Simulation summary

SevenNet-0 (machine-learned potential) run on Cd2MgS3 (P3m1, #156), (11-20) surface plane, 4.1-Å-thick slab finished: surface energy = 0.35 J/m^2
DFT-PBE run on rock-salt SnSe (Fm-3m, #225), (001) surface plane, 12.0-Å-thick slab finished: conduction band minimum below the vacuum level = 3.64 eV [observed: SnSe (orthorhombic (GeS-type, Pnma)): electron affinity = 4.03 eV ((100) face, photoemission plus optical absorption)]
DFT (LDA) run on corundum-type Ga2O3, (0001) surface plane, 6.7-Å-thick slab finished: conduction band minimum below the vacuum level = 4.41 eV [observed: Ga2O3 (C2/m): electron affinity = 4 eV]
PBE+D3(BJ) run on Ga2NP (P3m1), neutral P vacancy (site 1 of 3), 36-atom cell (remark: doubtful: the moment doesn't fit the electron count, so bands are partly filled on this k-mesh) finished: net spin magnetisation per cell = 0.876 μB, max. atomic spin moment ms = 0.332 μB
PBE0@PBE run on In4TeSe2S (Pm, #6), nanosheet, 1L nanosheet (remark: doubtful) finished: conduction band minimum below the vacuum level = 3.83 eV
DFT (LDA) run on Pb3CdSeSTe2 (P1, #1) (remark: doubtful: it includes the strain energy of another functional's geometry) finished: formation energy = -0.40 eV per atom
DFT (LDA) run on InGaSTe (Pmn2_1, #31), (100) surface plane, 8.2-Å-thick slab finished: ionization potential (IP) = 5.53 eV
DFT-PBEsol run on TiW (P2_1/m, #11), (001) surface plane, 15.4-Å-thick slab finished: mean nearest-neighbour distance = 2.631 Å, slab thickness between the outermost nuclei = 13.84 Å, shortest nearest-neighbor distance = 2.532 Å
DFT-PBE run on α-NiS (P63/mmc), (10-10) surface, 6.0 Å film finished: mean nearest-neighbour distance = 2.313 Å, slab thickness between the outermost nuclei = 4.766 Å, shortest nearest-neighbor distance = 2.296 Å
DFT (LDA) run on Ge3SSeTe (P3m1, #156), neutral Ge_S defect, pure-element reservoirs, 24-atom supercell finished: E_form = 1.51 eV
DFT-PBEsol run on Ba2HgZnO4 (P4/mmm), neutral O vacancy (6-fold site), under +2% of biaxial strain in the (001) plane (on the ordered crystal's own axes), 32-atom cell, from the pure elements (remark: doubtful: it includes the strain energy of another functional's geometry) finished: E_form = 3.35 eV
DFT-PBEsol run on CrMnB2 (Amm2), neutral Mn-on-Cr antisite, 24-atom cell finished: mean radial shift ⟨Δr⟩ of the defect's first neighbours (negative if inward) = -0.009 Å, displacement d_max of the most displaced host atom = 0.022 Å
DFT-r2SCAN run on zinc-blende HfC, (110) surface plane, 3.5-Å-thick slab finished: conduction band minimum below the vacuum level = 3.01 eV
rSCAN run on Hf4SeS3Te4, nanosheet finished: conduction band minimum below the vacuum level = 4.82 eV
DFT-PBEsol run on BaSrF2I2 (P2_1/m, #11), (010) surface plane, 6.8-Å-thick slab finished: calculated Eg = 4.04 eV
PET-OMat-S (machine-learned potential) run on rhombohedral Al4C3 finished: formation energy = -0.15 eV per atom [observed: formation enthalpy = -208 kJ/mol (powder, 298.15 K, oxygen bomb combustion calorimetry)]
DFT-r2SCAN run on Co3Fe2NiP4 (Pmm2, #25) finished: N(E) within ~0.4 eV of EF = 0.396 states/eV per atom, spin polarization near EF = -46.13 %, max. atomic spin moment ms = 1.387 μB
PBE+D3(BJ) run on ZnSn3O4 (I4mm), sheet, 2 layers finished: me* = 0.87 m_e
vdW-DF-cx run on dolomite-type SrB2SnO6, Bi_Sn defect, site fraction 1/4 finished: net spin magnetisation per cell = 0.998 μB, max. atomic spin moment ms = 0.157 μB
DFT-PBEsol run on CaTiO2Te (P3m1, #156), (11-20) surface plane, 3.7-Å-thick slab finished: calculated Eg = 1.60 eV
DFT-PBE run on LaIrP (I4_1md, #109), (110) surface plane, 5.8-Å-thick slab finished: N(E) within ~0.2 eV of EF = 0.478 states/eV per atom
DFT-PBE run on BaFe2S3 (Cmcm, #63), (110) surface plane, 20.3-Å-thick slab (remark: doubtful) finished: mean nearest-neighbour distance = 2.336 Å, slab thickness between the outermost nuclei = 19.05 Å, shortest nearest-neighbor distance = 2.146 Å
DFT-PBEsol run on Hf8C5 (R-3m, #166), O_C defect (site 3 of 3), site fraction 1/10 finished: N(E) within ~0.4 eV of EF = 0.365 states/eV per atom
DFT (LDA) run on As2S3 (Pnma, #62) finished: me* = 0.36 m_e